Compound; Space group; Case; Method; Remark; Result; measured
Ta3Ge2Si4; C222, No. 21; -; DFT-PBE; doubtful; DOS within ~0.2 eV of EF 0.351 states/eV per atom; -
In; R-3m; (11-20) surface, 9.0 Å film; DFT-PBE; -; vacuum work function 3.64 eV; In (tetragonal, I4/mmm): work function = 4.12 eV
CuPt-ordered GaAs0.5Sb0.5; -; (11-20) surface, 4.2 Å thin film; DFT-PBE; -; electron affinity 3.83 eV; -
HfGe2; Cmcm; -; DFT-PBEsol; -; DOS within ~0.2 eV of EF 0.266 states/eV per atom; -
chromium(III) nitride (CrN); P-6m2, No. 187; (11-20) surface, 8.0 Å thin film; SevenNet-0 (machine-learned potential); -; surface energy 1.40 J m-2; -
CsKAg2O2; Immm, No. 71; -; DFT (LDA); -; mean atomic volume 23.1 Å3/atom; -
Ga5AlN5P; P3m1, No. 156; -; MACE-MPA-0 (machine-learned potential); -; formation energy from the elements -0.52 eV atom⁻¹; -
ordered Si0.5Ge0.5; Iba2, No. 45; (100) surface, 6.8 Å slab, dangling bonds saturated with H; DFT-r2SCAN; -; electron affinity 3.51 eV; -
indium(II) telluride (InTe); P63/mmc, No. 194; 2D slab, 3-layer-thick film; PBE+D3(BJ); -; electron affinity 4.21 eV; -
WSiC2; R3m; (11-20) surface, 9.3 Å film; DFT-PBEsol; -; surface energy 2.20 J m-2; -
ordered Sn0.2Ge0.4Si0.4; Cm, No. 8; -; MS2; doubtful: it includes the strain energy of another functional's geometry; formation energy from the elements 0.09 eV atom⁻¹; -
Mg2TiGeO6; R3; Hf substituting for Ti, 1 in 4; DFT (LDA); -; "lattice parameter a 5.004 Å; unit-cell parameter c 13.63 Å; average distance from the dopant site to its 6 nearest neighbors 2.056 Å; change in average atomic volume 1.407 %"; -
BaAgAs; P63/mmc; (11-20) surface, 4.5 Å film; DFT-r2SCAN; -; surface energy 0.73 J m-2; -
ZrTiP2Cl2; Pm, No. 6; 2D slab, 3-layer-thick film; DFT (LDA); doubtful; ionization potential 6.52 eV; -
karrooite (magnesium dititanate); -; (001) surface, 15.2 Å thin film; DFT-PBE; -; "mean nearest-neighbour distance 1.869 Å; film thickness (nucleus to nucleus) 14.14 Å; separation of the closest pair of atoms 1.688 Å"; -
Co3NiSi8; Pm-3m, No. 221; neutral Si vacancy (V_{Si}), relative to the pure elements, supercell of 24 atoms; WC; doubtful: it includes the strain energy of another functional's geometry; formation energy E_f 2.58 eV; -
InGaAl2N4; I-4; -; HSE06@PBE; -; "computed maximum gap around the Fermi energy 3.121 eV; computed E_gap (HOMO-LUMO) 3.121 eV"; -
beta-tritin tetranitride; -; (0001) surface, 8.6 Å thin film; DFT-r2SCAN; -; ionization potential 5.94 eV; Sn3N4 (Fd-3m): ionisation energy = 5.9 eV (film)
Ta3Ti; Fm-3m; neutral H interstitial, 32-atom cell, Ti-rich; PET-OMAD-S (machine-learned potential); -; formation energy E_f -0.53 eV; -
anatase-type tin(IV) oxide; -; Nb on the Sn site (Nb_{Sn}), 1 of 10 replaced; MACE-MPA-0 (machine-learned potential); -; substitution energy E_sub -2.65 eV; -
ordered Hf0.25Zr0.75O2; Pmm2, No. 25; neutral O vacancy (V_{O}) (site 3 of 6), relative to the pure elements, supercell of 24 atoms; DFT-PBE; -; formation energy E_f 5.78 eV; -
2H-tungsten(IV) telluride; -; 2D slab, 1L nanosheet; DFT-PBE; -; ionization potential 4.76 eV; -
ordered In0.5Ga0.5As; P3m1, No. 156; (11-20) surface, 4.1 Å thin film; PET-OMat-S (machine-learned potential); -; surface energy 0.35 J m-2; -
ordered Cd0.5Zn0.5Te; I-42d, No. 122; (110) surface, 11.1 Å thin film; DFT-PBEsol; -; "mean nearest-neighbour distance 2.649 Å; film thickness (nucleus to nucleus) 9.534 Å; separation of the closest pair of atoms 2.573 Å"; -